With DFT-PBEsol, we obtain for Ta<sub>3</sub>Rh<sub>5</sub> (Cmmm) (ε<sub>biax</sub> = -0.8% in the (001) plane) a volume of 14.9 Å³ per atom.

With DFT-PBEsol, we obtain for CdBe<sub>7</sub>S<sub>5</sub>Se<sub>3</sub> (P3m1) (ε<sub>biax</sub> = +0.5% in the (0001) plane) a volume of 16.4 Å³ per atom.

With DFT-PBEsol, we obtain for FeRu<sub>2</sub>In (R-3m) a volume of 14.4 Å³ per atom.

Calculations on V6Sn2O (P-3m1) with MACE-MPA-0 (machine-learned potential) (remark: doubtful: it relaxed to a cell whose proportions differ from the given one's by over 8%) yield a volume of 15.5 Å³ per atom.

Calculations on LuSbS (I4/mmm) with DFT-PBEsol yield a volume of 22.2 Å³ per atom.

With CAM-B3LYP, we obtain for InGa2P3 (I-4m2) (at 8 GPa) a volume of 19.9 Å³ per atom.

Calculations on Ba<sub>3</sub>SnTi<sub>2</sub>O<sub>9</sub> (P-3m1) with DFT (r2SCAN) yield a volume of 13.2 Å³ per atom.

Calculations on MgZrIrCu (F-43m) with DFT (r2SCAN) yield a volume of 16.3 Å³ per atom.

Calculations on Hg<sub>3</sub>S<sub>2</sub>Se (P31m) with DFT-PBEsol yield a volume of 26.5 Å³ per atom.

With DFT (r2SCAN), we obtain for La<sub>3</sub>YO<sub>8</sub> (Cm) a volume of 14.8 Å³ per atom.

With DFT-PBEsol, we obtain for CdPdNiIn (F-43m) a volume of 15.8 Å³ per atom.

Calculations on CaRhF<sub>6</sub> (R-3) with SevenNet-l3i5 (machine-learned potential) yield a volume of 15.8 Å³ per atom.

With hybrid DFT (HSE06), we obtain for PdNiAgIn2 (P3m1) a volume of 18.2 Å³ per atom.

Calculations on AuCuIn<sub>2</sub>Te<sub>4</sub> (I-4) with DFT (r2SCAN) yield a volume of 31.8 Å³ per atom.

Calculations on CuHg2BS4 (I-4) (-0.75% uniaxial strain along [100]) with hybrid DFT (HSE06) yield a volume of 19.3 Å³ per atom.

With DFT (r2SCAN), we obtain for cubic Pt<sub>3</sub>Al (ε<sub>biax</sub> = -3.6% in the (001) plane) a volume of 14.2 Å³ per atom.

Calculations on RuB (P-6m2) with optB88-vdW yield a volume of 10.3 Å³ per atom.

With rev-vdW-DF2, we obtain for SrCu4Sb2 (R-3m) a volume of 19.5 Å³ per atom.

Calculations on Na<sub>2</sub>LiGaI<sub>4</sub> (I4/mmm) with DFT (r2SCAN) yield a volume of 32.9 Å³ per atom.

With SevenNet-0 (machine-learned potential), we obtain for KNaSiF<sub>6</sub> (P312) a volume of 16.0 Å³ per atom. Measurements on KNaSiF6 (Pnma) find a volume of 13.94 Å³/atom (diffraction).

Calculations on gamma-TiCu (P4/nmm) (-3% biaxial strain in the (110) plane) with r2SCAN-L yield a volume of 13.7 Å³ per atom. In experiments on unstrained TiCu (P4/nmm), the volume is 14.22 Å³/atom (diffraction).

Calculations on Co2NiSi3P6 (C2) (-1.2% biaxial strain in the (010) plane) with hybrid DFT (HSE06) yield a volume of 16.1 Å³ per atom.

With TM, we obtain for Ac<sub>4</sub>AsPH<sub>4</sub>Br<sub>2</sub> (C2/m) a volume of 22.1 Å³ per atom.

Calculations on NaBaSF (P4/nmm) with optB88-vdW yield a volume of 22.6 Å³ per atom.

Calculations on scheelite-type AgReO<sub>4</sub> with LAK yield a volume of 14.4 Å³ per atom. Experiment gives it a volume of 14.18 Å³/atom (297 K, diffraction).

With BEEF-vdW, we obtain for Te2O2I7Br (P1) a volume of 44.9 Å³ per atom.

With hybrid DFT (HSE06), we obtain for Ta3Te4 (P63/m) a volume of 25.7 Å³ per atom.

With r2SCAN+D3(BJ), we obtain for HfS<sub>3</sub> (P2<sub>1</sub>/m) a volume of 20.2 Å³ per atom.

Calculations on rhombohedral Al<sub>4</sub>C<sub>3</sub> (ε<sub>biax</sub> = -1.5% in the (11-20) plane) with DFT (r2SCAN) yield a volume of 11.2 Å³ per atom. In experiments on unstrained Al4C3 (R-3m), the volume is 11.42 Å³/atom (diffraction).

Calculations on La<sub>3</sub>P<sub>2</sub>Se (C2/m) with PET-OMat-S (machine-learned potential) yield a volume of 27.9 Å³ per atom.

Calculations on LaYCoNiSe6 (R3) with PET-OMat-S (machine-learned potential) yield a volume of 20.9 Å³ per atom.

With DFT (r2SCAN), we obtain for Hf<sub>2</sub>ZrTiN<sub>4</sub> (Pmmm) a volume of 11.2 Å³ per atom.